First-principles data

We ran DFT (r2SCAN) on MgLuAlO₄ in Imma and found that its frequency of the lowest Γ-point optical mode (negative values denote imaginary frequencies) is 75.14 cm⁻¹, its relative permittivity εr (electronic contribution, averaged over directions) is 3.341 and its static refractive index n(0) averaged over directions is 1.828.
When V₃Ag in Pm3̄n is calculated with hybrid DFT (HSE06) (remark: doubtful), the volume is 14.2 Å³/atom.
When Ru2GaP in P4/mmm is calculated with HISS, the calculated band gap is 0.00 eV.
When Nb₅Cr in Cmmm (at a pressure of 20 GPa) is calculated with hybrid DFT (HSE06) (remark: without LO-TO splitting), the highest optical phonon frequency at Γ is 294 cm⁻¹.
We ran hybrid DFT (HSE06) on LuInOSe₂ in P4/nmm (with the lattice vectors of LaInOSe₂) and found that its calculated smallest valence-to-conduction band gap at the same k-point is 1.502 eV.
We ran DFT-LDA on Cd₄ZnS₄Se in R3m and found that its calculated band gap is 1.17 eV.
We ran PET-MAD-S 1.6 (machine-learned potential) on Ba₂NF in R3̄m (+2.4% (0001) biaxial strain, out-of-plane dimension fixed) and found that its energy relative to the unstrained structure is 9.313 meV per atom and its average in-plane stress (tensile positive) is 2.585 GPa.
When TiNbMo₆ in P4/mmm is calculated with DFT (r2SCAN), the electron-phonon resistivity at 300 K is 6.3 μΩ cm.
When LaO₂ in I4/mmm (with the lattice vectors of LaN₂) is calculated with DFT (r2SCAN), the mean nearest-neighbour distance is 2.022 angstrom and the mean radius of the first coordination shell around the oxygen site is 1.965 angstrom.
When LaTi₂InC in P4/mmm (with the lattice vectors of LaTi₂AlC) is calculated with WC, the average DOS within approximately ±0.2 eV of the Fermi level is 0.951 states/eV per atom, the degree of spin polarisation around EF is 8.39 % and the largest on-site spin moment is 0.109 μB.
When MgHgZn₂Te₄ in P3m1 is calculated with HSE03, the calculated smallest valence-to-conduction band gap at the same k-point is 1.138 eV.
When Mg₂Cd₂Te₃S in Pm is calculated with DFT (PBEsol), the direction-averaged hole mass mh (harmonic mean) is 0.279 m_e, the G_Hill is 8.87 GPa, the Young's modulus E in the Hill approximation is 23.37 GPa, the maximum zone-centre vibrational frequency of the computational cell is 312.4 cm⁻¹, the mixing energy relative to MgCdTe₂ and MgCdS₂ in the Pm structure is 1.767 meV per atom and the Poisson's ratio (Voigt–Reuss–Hill average) is 0.318.
We ran DFT-LDA on L12 Fe₃Ge and found that its volume is 11.1 Å³/atom. Measurements on Fe3Ge (P63/mmc) find a volume of 12.21 Å³/atom (diffraction).
We ran DFT (r2SCAN) on YAlSi in P4/nmm and found that its volume is 19.5 Å³/atom. Experimentally, YAlSi (Cmcm) has a volume of 19.57 Å³/atom (diffraction).
When α-silver aluminate is calculated with DFT (PBEsol), the volume is 11.0 Å³/atom. As measured, AgAlO2 (P63/mmc) has a volume of 11.09 Å³/atom (diffraction).
We ran vdW-DF on Cs₃KAu₂P₂ in Pm and found that its direction-averaged hole mass mh (harmonic mean) is 1.448 m_e.